Calculated properties

TiHfCN (P4/mmm, tetragonal) was studied in PET-OMat-S (machine-learned potential), where its bulk modulus K equals 246 GPa.
ScAlN2 (P3m1) (-1.2% biaxial strain in the (0001) plane) was studied in WC, where its calculated electronic band gap equals 3.08 eV.
Within PBE+D3(BJ), cadmium oxide (Fm-3m, cubic) (+2.4% uniaxial strain along [111], other dimensions held) is found to have a N(E) within ~0.2 eV of EF of 0.043 states/eV per atom.
rock-salt barium sulfide (at 3 GPa) was studied in DFT-PBEsol, where its unit-cell parameter a equals 6.224 Å, its density ρ equals 4.667 g/cm3, its mean nearest-neighbor separation equals 3.112 Å, its shortest bond length from S to its first coordination sphere equals 3.112 Å, its maximum distance from S to its first-shell neighbors equals 3.112 Å and its volumetric change equals -5.505 %. Measurements on BaS (Fm-3m) at ambient pressure find a = 6.388 Å (diffraction). Measurements on BaS (cubic, Fm-3m) at ambient pressure find a density of 4.3 g/cm³ (293 K).
Within WC, HfNiGe (F-43m) is found to have a cell volume per atom of 16.3 A^3/atom.
Within DFT-r2SCAN, fcc calcium (Fm-3m, cubic) is found to have a bulk modulus K of 18 GPa. As measured, it has a bulk modulus of 17.5 GPa (298 K).
rock-salt lithium chloride (Fm-3m, cubic) (+3.6% biaxial strain in the (001) plane, other dimensions held) was studied in DFT-PBE, where its calculated electronic band gap equals 5.86 eV. In experiments on unstrained LiCl (rock-salt, Fm-3m), the band gap is 9.5 eV (approximate).
Within MACE-MPA-0 (machine-learned potential), TaAl (P4/mmm) is found to have a cell volume per atom of 16.7 A^3/atom.
Within DFT-PBEsol, ringwoodite (magnesium orthosilicate) (+2.4% uniaxial strain along [001]) is found to have an E(ε) − E(0) of 4.156 meV/atom and a σ (uniaxial, tension positive) of 6.044 GPa.
magnesium oxide (+1.5% shear strain between [110] and [001]) was studied in DFT-PBE, where its E(ε) − E(0) equals 0.971 meV/atom and its shear stress τ equals 2.152 GPa.
Within PET-OMAD-S (machine-learned potential), Co2ZrSi2 (I4/mmm) (at 20 GPa) is found to have a second-order elastic constant C44 of 150.3 GPa, a Poisson's ratio νH in the Hill approximation of 0.284, a longitudinal wave velocity of the polycrystalline aggregate of 7.832 km s⁻¹, a vt (polycrystal) of 4.303 km s⁻¹ and a Debye temperature derived from elastic moduli of 623.5 K.
InAlN2 (P3m1, trigonal) (-1.6% biaxial strain in the (0001) plane) was studied in DFT-PBE, where its cell volume per atom equals 12.9 A^3/atom.
B3 zinc oxide (at 12 GPa) was studied in DFT-PBEsol, where its calculated Eg^dir equals 0.708 eV. Measurements on ZnO (zinc blende, F-43m) at ambient pressure find a band gap of 3.27 eV.
Within DFT-PBEsol, hexagonal zinc telluride (P63mc, hexagonal) is found to have a Voigt–Reuss–Hill shear modulus of 23.71 GPa, a polycrystalline Young's modulus (Hill) of 61.49 GPa, a second-order elastic constant C11 of 84.47 GPa, a second-order elastic constant C12 of 37.57 GPa and a second-order elastic constant C13 of 27.37 GPa. Experiment gives ZnTe (F-43m) a shear modulus of 23.5 GPa. Experiment gives ZnTe (zincblende, F-43m) a Young's modulus of 64 GPa (isotropic polycrystal average).
Within DFT-PBE, SrRh2 (Fd-3m) is found to have a cell volume per atom of 19.4 A^3/atom.
Within PET-OMAD-S (machine-learned potential), Be2TeSe (P-4m2, tetragonal) is found to have a Voigt–Reuss–Hill shear modulus of 42.48 GPa, a polycrystalline Young's modulus (Hill) of 105.2 GPa, a highest zone-center phonon frequency of the computed cell of 582.9 cm-1, an excess enthalpy over a mechanical mixture of F-43m BeTe and F-43m BeSe of 38.62 meV/atom, a Poisson's ratio νH in the Hill approximation of 0.238 and a longitudinal wave velocity of the polycrystalline aggregate of 5.073 km s⁻¹.